r2SCAN gives Cs2HfWB2O9 in P212121 a low-frequency dielectric constant of 7.4. r²SCANh predicts that Ti7SiO16 in R32 has a low-frequency dielectric constant of 39.6. r2SCAN gives Na4CaC3N6 in Im-3m a low-frequency dielectric constant of 8.3. r2SCAN gives SrSiB2O6 in R-3 a low-frequency dielectric constant of 8.5. r²SCANh gives Sn3GeS4 in R3 a low-frequency dielectric constant of 16.7. HSE06 gives Cu2Ti3Nb2O12 in C2 a low-frequency dielectric constant of 21.2. r²SCANh gives Ca7C3N6F8 in P2_1/m a low-frequency dielectric constant of 7.7. r2SCAN predicts that MgMoO4 (magnesium molybdate) in F-43m has a low-frequency dielectric constant of 3.1. In the lab, MgMoO4 (C2/m) shows a static permittivity of 7 (polycrystal, microwave measurement). HSE06+D3 gives RuSi (ruthenium monosilicide) in F-43m a low-frequency dielectric constant of 46.2. r²SCANh predicts that NbNaO2 in P6_3/mmc has a low-frequency dielectric constant of 10.4. HSE06 predicts that LiHgTiNbO6 in Pc has a low-frequency dielectric constant of 83.2. r²SCANh predicts that Li2SiC3N6 in R-3c has a low-frequency dielectric constant of 9.9.